We ran LDA on In4As3P [P-43m] and found that its bulk modulus B is 62 GPa. When FeIr2Ni [P4/mmm, no. 123] is calculated with PET-OMat-S (machine-learned potential) (remark: not the ground state), the bulk modulus B is 235 GPa. When InGa3NAs3 [Pmm2] is calculated with PET-OMAD-S+D3(BJ) (machine-learned potential), the bulk modulus B is 81 GPa. When Hf3Ge [Pm-3n, no. 223] is calculated with PBE, the bulk modulus B is 113 GPa. We ran PBE on rock-salt ZrN [Fm-3m, no. 225] and found that its bulk modulus B is 250 GPa. Measurements on ZrN (Fm-3m) find a bulk modulus of 216 GPa (single crystal, from measured single-crystal elastic constants). When ordered RuGe0.125Si0.875 [R3, no. 146] is calculated with SevenNet-l3i5 (machine-learned potential), the bulk modulus B is 126 GPa. We ran SevenNet-0 (machine-learned potential) on ordered WVGe1.5Si2.5 [Pm, no. 6] and found that its bulk modulus B is 188 GPa. We ran EAM (force field) on CoPdNi6 [P4/mmm] and found that its bulk modulus B is 171 GPa.